Compound; Symmetry; measured; Method; Remark; Result
Cd3Al2Sn3As8; I-43m; -; HSE06; -; calculated minimum vertical gap between the valence and conduction bands 0.42 eV
Sr4MgTe5 (strontium magnesium telluride); I4; -; HSE06; -; "calculated minimum vertical gap between the valence and conduction bands 2.82 eV; calculated fundamental gap including spin–orbit effects 2.29 eV"
K2Li3GaSe4; Ibam; -; HSE06; -; "calculated minimum vertical gap between the valence and conduction bands 3.39 eV; calculated fundamental gap including spin–orbit effects 3.20 eV; mass density 3.32 g/cm³; energy above the lowest-energy combination of other phases -27 meV atom⁻¹"
Al2SiS2; R-3m; -; HSE06; -; calculated minimum vertical gap between the valence and conduction bands 2.05 eV
Ga5Pu3O12 (gallium plutonium oxide); Ia-3d; -; HSE06; -; calculated minimum vertical gap between the valence and conduction bands 1.99 eV
Ba4Sc2Hf2O11 (barium scandium hafnium oxide); Ima2; -; HSE06; -; calculated minimum vertical gap between the valence and conduction bands 3.36 eV
pseudowollastonite-type BaGeO3; -; BaGeO3 (hexagonal): density 4.73 g/cm³; HSE06; -; "calculated minimum vertical gap between the valence and conduction bands 5.47 eV; mass density 4.67 g/cm³; energy above the lowest-energy combination of other phases -57 meV atom⁻¹"
TiAs2O5; P2_1/c; -; HSE06; -; "calculated minimum vertical gap between the valence and conduction bands 4.68 eV; mass density 2.70 g/cm³"
Na3AuO2 (sodium gold oxide); P4_2/mnm; -; HSE06; -; "calculated minimum vertical gap between the valence and conduction bands 3.01 eV; calculated fundamental gap including spin–orbit effects 2.93 eV"
Zn2Te3O8; C2/c; -; HSEsol; -; "calculated minimum vertical gap between the valence and conduction bands 4.80 eV; mass density 5.70 g/cm³; energy above the lowest-energy combination of other phases -17 meV atom⁻¹"
Ba7AgCu8Si16O48; P1; -; HSE06; -; "calculated minimum vertical gap between the valence and conduction bands 1.75 eV; mass density 4.17 g/cm³; energy above the lowest-energy combination of other phases 21 meV atom⁻¹"
NaYSiO4; Pnma; -; HSE06; -; "calculated minimum vertical gap between the valence and conduction bands 6.22 eV; calculated fundamental gap including spin–orbit effects 6.06 eV; mass density 3.69 g/cm³; energy above the lowest-energy combination of other phases -27 meV atom⁻¹"
ilmenite-type CdGeO3; -; -; HSE06; -; "calculated minimum vertical gap between the valence and conduction bands 3.52 eV; calculated fundamental gap including spin–orbit effects 3.36 eV"
MnAlN2; I-42d; -; HSE06; -; calculated minimum vertical gap between the valence and conduction bands 0.81 eV
LiBaN; P42/mmc; -; HSE06; -; calculated minimum vertical gap between the valence and conduction bands 0.52 eV
InGa3O6; P-1; "(In0.25Ga0.75)2O3 (alloy): band gap 4.55 eV (PLD film); In0.5Ga1.5O3 (alloy, monoclinic beta-Ga2O3 type (dominant), C2/m): band gap 4.55 eV (film)"; r2SCAN; -; "calculated minimum vertical gap between the valence and conduction bands 2.61 eV; calculated fundamental gap including spin–orbit effects 2.58 eV"
BaPdO2 (barium palladium oxide); Cmcm; -; HSE06; -; "calculated minimum vertical gap between the valence and conduction bands 3.75 eV; calculated fundamental gap including spin–orbit effects 3.40 eV"
Co2Sn3Te3; P21/c; -; HSE06; -; calculated minimum vertical gap between the valence and conduction bands 1.02 eV
LiRa2PO2N2; Cmc21; -; r²SCAN+rVV10; -; calculated minimum vertical gap between the valence and conduction bands 3.07 eV
LiZn2BS4; Pmc2_1; -; r2SCAN; -; calculated minimum vertical gap between the valence and conduction bands 3.69 eV
DyIn3O6 (dysprosium indium oxide); I2_12_12_1; -; HSE06; 4f levels left out; "calculated minimum vertical gap between the valence and conduction bands 3.16 eV; calculated fundamental gap including spin–orbit effects 3.14 eV"
Al2O3 (aluminum oxide); C2/c; Al2O3 (sapphire, R-3c): band gap 9.0 eV; HSE06; -; calculated minimum vertical gap between the valence and conduction bands 6.38 eV
Cs3CaH5 (cesium calcium hydride); Immm; -; r²SCAN+rVV10; -; calculated minimum vertical gap between the valence and conduction bands 2.79 eV
MgF2 (magnesium fluoride); Fd-3m; MgF2 (P42/mnm): band gap 12.2 eV; HSE06; -; calculated minimum vertical gap between the valence and conduction bands 8.58 eV